- lanthanum yttrium oxide (P-6m2, hexagonal): DFT (r2SCAN) calculated smallest direct gap 2.601 eV
- GaAl$_3$S$_4$Se$_2$ (Cm, monoclinic), same cell size and shape as Al$_3$InS$_4$Se$_2$: DFT (r2SCAN) calculated smallest direct gap 2.656 eV
- TiVW2N2 (Imm2): r²SCAN+SOC average DOS within approximately ±0.2 eV of the Fermi level 0.454 states/eV per atom
- Ga$_5$P$_2$AsSb$_2$ (I-4m2, tetragonal): PET-MAD-S 1.6 (machine-learned potential) formation energy per atom -0.34 eV per atom
- CdAuNi$_2$ (P4/mmm, tetragonal), -0.5% [100] uniaxial strain: DFT-LDA volume per atom 13.6 Å³ per atom
- AlWO$_4$ (Cmmm, orthorhombic), +2.4% equibiaxial strain in (010): MACE-MPA-0 (machine-learned potential) (remark: doubtful: it relaxed to a cell whose proportions differ from the given one's by over 8%) volume per atom 11.0 Å³ per atom; vs experiment: unstrained AlWO4 (C2/m): volume 9.78 Å³/atom (diffraction)
- ZnSiF6 (Fm-3m): DFT (r2SCAN) ρ 3.404 g/cm³, mean nearest-neighbour distance 1.729 Å, a-axis lattice constant 7.397 Å, average Zn-site bond length (6 nearest neighbors) 2.010 Å
- PtSnTiS$_6$ (P3m1, trigonal), same cell size and shape as TiSnPtSe$_6$: DFT-LDA calculated E$_g$ 0.23 eV
- ZnIrTi$_4$ (P4/mmm, tetragonal): hybrid DFT (HSE06) average DOS within approximately ±0.2 eV of the Fermi level 0.389 states/eV per atom, Hill-averaged shear modulus G$_H$ 95.28 GPa, E$_{Hill}$ 237.3 GPa, second-order elastic constant C$_{11}$ 311.1 GPa, second-order elastic constant C$_{12}$ 72.37 GPa, second-order elastic constant C$_{13}$ 121.4 GPa
- Zn$_2$AuHf (F-43m, cubic): DFT (PBEsol) lowest zone-centre optic mode frequency (negative when imaginary) 115.9 cm^-1
- CuCaF$_6$ (R-3, rhombohedral), +1.6% (0001) biaxial strain, out-of-plane dimension fixed: DFT (r2SCAN) net spin moment 0.12 μB per atom
- AlGa$_4$InSb$_6$ (P3m1, trigonal): DFT (PBEsol) lowest zone-centre optic mode frequency (negative when imaginary) 25.42 cm^-1, mean κ$_{lat}$ (T = 300 K) 10.79 W/m-K, lattice thermal conductivity κ$_⊥$ (normal to c) at 300 K 12.41 W/m-K, mean κ$_{lat}$ of the monoisotopic crystal at T = 300 K 10.93 W/m-K
- ScZr2PdCu2Al3 (Amm2): PET-OMAD-S (machine-learned potential) lowest zone-centre optic mode frequency (negative when imaginary) 120.9 cm^-1
- Al$_3$GaN$_3$As (P3m1, trigonal): rVV10 volume per atom 14.2 Å³ per atom
- CoPt2Sn (P4/mmm), on the lattice of RhPt2Sn: DFT-LDA net spin moment 0.25 μB per atom
- ZnCd$_6$Se$_3$Te$_4$ (R3m, rhombohedral): DFT (PBEsol) Hill-averaged shear modulus G$_H$ 15.53 GPa, E$_{Hill}$ 41.88 GPa, second-order elastic constant C$_{11}$ 70.60 GPa, second-order elastic constant C$_{12}$ 34.80 GPa, second-order elastic constant C$_{13}$ 31.75 GPa
- In4AlPAs4 (Imm2), at 3 GPa: r²SCAN+rVV10 volume per atom 25.3 Å³ per atom
- NiRuSrSi$_2$ (I-4m2, tetragonal): PET-OMat-S (machine-learned potential) second-order elastic constant C$_{44}$ 74.15 GPa, ν (Hill average) 0.198, polycrystalline longitudinal sound velocity 5.324 km s⁻¹, polycrystalline shear wave velocity 3.267 km s⁻¹, Debye temperature from elastic wave velocities 413.1 K
- Pb3SnSeTe3 (P4/mmm): PET-OMAD-S (machine-learned potential) lowest zone-centre optic mode frequency (negative when imaginary) -27.28 cm^-1
- AlGa$_3$N$_3$Sb (Cm, monoclinic), -2.4% equibiaxial strain in (001): DFT (r2SCAN) lowest zone-centre optic mode frequency (negative when imaginary) 117.4 cm^-1
- aluminum antimonate (Cmmm, orthorhombic): RPA@r²SCAN formation energy per atom -2.36 eV per atom
- AlZnTa$_2$ (Amm2, orthorhombic): DFT (PBEsol) lowest zone-centre optic mode frequency (negative when imaginary) 73.56 cm^-1
- TaHf$_2$Si$_6$ (C222, orthorhombic): rMS-RPBEl formation energy per atom -0.46 eV per atom
- SbAsN$_2$O$_2$ (P1, triclinic): DFT (PBEsol) frequency of the highest optical mode at Γ in the computed cell 913.0 cm^-1, enthalpy of mixing ΔH$_{mix}$ from the Cc end members SbNO and AsNO -9.393 meV per atom